Computed values

## Ag2CrO4 in Cmcm, on the lattice of Na2CrO4
GGA-PBEsol results
calculated minimum direct energy gap: 1.122 eV

## AlBP2 in R3m
MS2 results
calculated minimum direct energy gap: 2.165 eV

## B4 MgO
PBE0@PBE results
calculated minimum direct energy gap: 5.783 eV
measured: MgO (rock-salt, Fm-3m): band gap = 8.0 eV (approximate value)

## ordered W₀.₅Mo₀.₅SSe in Pm, no. 6, +1.5% biaxial strain in the (001) plane
GFN1-xTB (tight binding) results
calculated minimum direct energy gap: 1.405 eV
measured: W0.5Mo0.5SSe (alloy, P63/mmc): optical gap = 1.74 eV (nanostructure, UV-Vis absorbance)

## barium platinum sulfide (BaPt₂S₃) in P4₁2₁2, no. 92
HSE06@PBE results
calculated minimum direct energy gap: 2.284 eV

## lead bismuth tin oxide (PbBi₂SnO₆) in R32, no. 155
GGA-PBEsol results
calculated minimum direct energy gap: 0.782 eV

## zinc tin oxide (ZnSnO₂) in P4mm, no. 99
PBEsol0 results
calculated minimum direct energy gap: 3.185 eV

## W2SeTe3 in P3m1, -2.4% biaxial strain in the (0001) plane, other dimensions held
LDA (VWN) results
calculated minimum direct energy gap: 1.001 eV

## hexagonal BN, +0.75% biaxial strain in the (0001) plane
GFN1-xTB (tight binding) results
calculated minimum direct energy gap: 3.282 eV
measured: BN (hexagonal (h-BN), P63/mmc): smallest direct gap = 6.4 eV (film, 300 K, photocurrent spectroscopy)

## ordered Si₀.₂₅Ge₀.₇₅ in P3m1, no. 156
HSE results
calculated minimum direct energy gap: 0.856 eV

## Sn3GeO8 in Cmmm, +2% uniaxial strain along [010]
HSE06@PBE results
calculated minimum direct energy gap: 2.578 eV

## Al₃B₅N₈ in Pmm2, no. 25, at 4 GPa
rev-vdW-DF2 results
calculated minimum direct energy gap: 2.755 eV